DFT results

PuCd3 (Pm-3m); r2SCAN (remark: not the ground state); magnetic moment per atom: 0.0 μ_B/atom
Sn3Zn2Te5 (R-3m); WC; density of electronic states g(E) within roughly 0.2 eV on either side of the Fermi level: 0.155 states/eV per atom
In2AsP (P4/nmm); LDA; density of electronic states g(E) within roughly 0.4 eV on either side of the Fermi level: 0.471 states/eV per atom
FePO4 (C2); PBEsol; average volume per atom: 17 A^3/atom [experimental value: FePO4 (P3121): volume = 13.94 Å³/atom (diffraction)]
Hf3InN (Pm-3m); PET-OMAD-S (machine-learned potential); longitudinal sound velocity v_l (polycrystalline): 4.142 km/s; transverse elastic wave velocity in the polycrystal: 2.057 km/s; θ_D^el: 266.2 K
beta-PbO (Pbcm), at 3 GPa; DD-RSH-CAM; computed band gap: 3.0 eV [experimental value: PbO (β-PbO massicot, orthorhombic, Pbcm) at ambient pressure: band gap = 2.7 eV]
ErCoAlGa (Cmc21); PBEsol; computed band gap: 0.0 eV
BeTe (F-43m), +1.6% biaxial strain in the (111) plane; HLE17; effective mass of electrons: 0.41 m_e
Cs2Te3 (Cmc21); r2SCAN; hole conductivity effective mass (directional harmonic mean): 1.253 m_e
VGaO3 (P63/mmc); PBEsol; average volume per atom: 10 A^3/atom
RuNiSi (P4/nmm), on the lattice of PtNiSi; PBEsol; elastic modulus C13: 156.3 GPa; elastic modulus C33: 348.2 GPa; elastic modulus C44: 78.42 GPa; largest local magnetic moment (spin contribution): 0.622 μ_B; VRH Poisson's ratio: 0.398
W4S3Se5 (Pm), -1.6% biaxial strain in the (001) plane; r2SCAN+D3(BJ); average volume per atom: 19 A^3/atom
Hf3ZrSe3Te5 (P3m1); r2SCAN+D3(BJ); computed band gap: 0.0 eV
Ti6IrCo (I4/mmm), +6.75% shear strain between [110] and [001]; GAM; density of electronic states g(E) within roughly 0.2 eV on either side of the Fermi level: 1.182 states/eV per atom; near-E_F spin polarization: -1.35 %; largest local magnetic moment (spin contribution): 1.143 μ_B
Co5Ir (P4/mmm); OFR2; density of electronic states g(E) within roughly 0.2 eV on either side of the Fermi level: 1.237 states/eV per atom; near-E_F spin polarization: -43.14 %; largest local magnetic moment (spin contribution): 1.747 μ_B
Sc2IrCoGa4 (Amm2); r2SCAN; unit cell dimension a: 6.593 Å; b-axis lattice constant: 4.086 Å; unit-cell edge length c: 9.544 Å; ρ_calc: 8.008 g/cc; mean nearest-neighbor separation: 2.518 Å
Hg2Zn4SeTe5 (P3m1); HSE06; heat of formation: -0.5 eV atom⁻¹
TiFe2Cd (P4/mmm); SevenNet-0 (machine-learned potential) (remark: doubtful: it relaxed to a cell whose proportions differ from the given one's by over 8%); average volume per atom: 15 A^3/atom
Zr2Rh2GaAl (P-6m2); optB88-vdW; density of electronic states g(E) within roughly 0.2 eV on either side of the Fermi level: 0.639 states/eV per atom
MnCoS2 (P-4m2); r2SCAN+rVV10; optical reflectance for 589 nm light: 46.12 %; real part of the complex refractive index at 589 nm: 3.108; optical constant k at λ = 589 nm: 2.490; real part of the complex refractive index at 193 nm: 2.389; optical constant k at λ = 193 nm: 1.554
V2Cr3 (I4/mmm), -2% biaxial strain in the (001) plane; r2SCAN; density of electronic states g(E) within roughly 0.2 eV on either side of the Fermi level: 0.627 states/eV per atom; strain-induced change in total energy: 15.90 meV atom⁻¹; mean in-plane stress σ_∥ (positive = tensile): -10.70 GPa
HfSn2PtS8 (P3m1); GW (G₀W₀@HSE06); strong optical absorption onset E_onset at 10 μm⁻¹: 2.572 eV; optical reflectance for 589 nm light: 27.85 %; real part of the complex refractive index at 589 nm: 3.235; optical constant k at λ = 589 nm: 0.000; real part of the complex refractive index at 193 nm: 2.833; optical constant k at λ = 193 nm: 1.746
TlCrO2Cl2 (Pmm2), spins alternating (001) planes; HSE06; magnetic moment per atom: 0.0 μ_B/atom
CaH2 (Fm-3m), -0.5% biaxial strain in the (001) plane; HSE06; computed band gap: 1.1 eV
Cd4SnTe5 (Imm2); r2SCAN; average volume per atom: 37 A^3/atom
Y2Ni3MnGe4 (P-4m2); LDA; magnetic moment per atom: 0.2 μ_B/atom
Sr2Tl2Se5 (Ima2); PET-OMAD-S (machine-learned potential); heat of formation: -0.9 eV atom⁻¹
C6H8N2O3 (C2/c), at 1.5 GPa; r2SCAN+D3(BJ); maximum first-shell N–neighbour separation r_max: 1.339 Å; dilatation ΔV/V: -7.700 %
CsSnI3 (Cmcm); HSE06; computed minimum direct band gap: 2.518 eV
SnGe4Se5 (Immm), +2% uniaxial strain along [001], other dimensions held; HSE06; computed band gap: 0.0 eV
TiFeNi2 (I4/mmm), on the lattice of TiFePt2; EAM (force field); elastic modulus C44: 36.88 GPa; VRH Poisson's ratio: 0.384; longitudinal sound velocity v_l (polycrystalline): 3.899 km/s; transverse elastic wave velocity in the polycrystal: 1.690 km/s; θ_D^el: 233.8 K
HfN (P63/mmc); PBEsol; density of electronic states g(E) within roughly 0.2 eV on either side of the Fermi level: 0.258 states/eV per atom